crystal & symmetry & expt. & functional & theoretical band gap [eV] \\
\hline
CuMg2AlTe4 & I-4 & - & HSEsol & 2.55 \\
trigonal MgGaGeN$_3$ & P3m1 & - & hybrid DFT (HSE06) & 2.82 \\
trigonal Mg$_3$Si$_4$H$_4$Br$_6$ & P$\bar{3}$m1 & - & hybrid DFT (HSE06) & 2.90 \\
rhombohedral WP$_8$O$_{12}$ & R$\bar{3}$m & - & hybrid DFT (HSE06) & 3.39 \\
La12AgCu11O36 & P-1 & - & hybrid DFT (HSE06) & 1.52 \\
TlScW2O8 & P2/c & - & DFT (r2SCAN) & 3.00 \\
rhombohedral LiSbO$_3$ & R$\bar{3}$ & - & r²SCAN+rVV10 & 3.75 \\
YMgSiO4F & C2/c & - & hybrid DFT (HSE06) & 7.21 \\
tetragonal CrGeO$_5$ & P4/n & - & hybrid DFT (HSE06) & 2.20 \\
pyrochlore Lu$_2$Mn$_2$O$_7$ & - & - & hybrid DFT (HSE06) & 2.79 \\
Sb4TeSe5 & R-3m & - & r²SCAN+rVV10 & 0.28 \\
orthorhombic CaGaI$_3$ & Pnma & - & hybrid DFT (HSE06) & 3.72 \\
AuGaO2 & R-3m & - & hybrid DFT (HSE06) & 1.02 \\
rhombohedral Rb$_2$Sr$_3$Si$_4$Te$_4$O$_{24}$ & R$\bar{3}$ & - & hybrid DFT (HSE06) & 5.34 \\
Bi2MoO6 & P21 & Bi2MoO6 (orthorhombic gamma phase (Aurivillius), Pca21): band gap 2.73 eV (powder, UV-Vis diffuse reflectance) & hybrid DFT (HSE06) & 3.16 \\
Cu2TaO4 & P-1 & - & r²SCAN+U+rVV10 & 0.86 \\
hexagonal Zn$_3$Ga & P6$_3$/mmc & - & DFT (r2SCAN) & 0.00 \\
orthorhombic GaOF & Pnma & - & hybrid DFT (HSE06) & 4.72 \\
tetragonal Sc$_3$Zr$_4$MoN$_8$ & I4/mmm & - & DFT (r2SCAN) & 0.00 \\
rhombohedral Ba$_{26}$MgO$_{27}$ & R3m & - & r²SCAN0 & 4.41 \\
HfAs2O5 & C2/c & - & DFT (r2SCAN) & 3.87 \\
monoclinic Al$_5$As$_3$Se$_3$ & Cm & - & hybrid DFT (HSE06) & 2.00 \\
RuOsTe4 & P21/c & - & hybrid DFT (HSE06) & 0.57 \\
tetragonal Gd$_3$Lu$_4$ScH$_8$O$_8$ & P$\bar{4}$m2 & - & hybrid DFT (HSE06) & 4.25 \\
triclinic BaMg$_3$Ga$_2$Ge$_2$O$_{10}$Cl$_2$ & P$\bar{1}$ & - & DD-r²SCANH with spin-orbit coupling & 7.49 \\
monoclinic Ca$_{15}$Eu(O$_2$)$_{16}$ & Cm & - & hybrid DFT (HSE06) & 2.28 \\
monoclinic Cs$_6$Tl$_2$YTe$_4$F$_{23}$ & C2/m & - & hybrid DFT (HSE06) & 3.63 \\
monoclinic TiSi$_5$O$_{12}$ & C2 & - & hybrid DFT (HSE06) & 6.39 \\
Nb3SeS3 & P63/m & - & r²SCAN+rVV10 & 0.00 \\
Bi3GeVMoO12 & P1 & - & hybrid DFT (HSE06) & 3.16 \\
orthorhombic RbYGeO$_4$ & Pnma & - & hybrid DFT (HSE06) & 5.22 \\
monoclinic Ga$_5$Al$_3$GeO$_{14}$ & Cm & - & DD-r²SCANH with spin-orbit coupling & 6.39 \\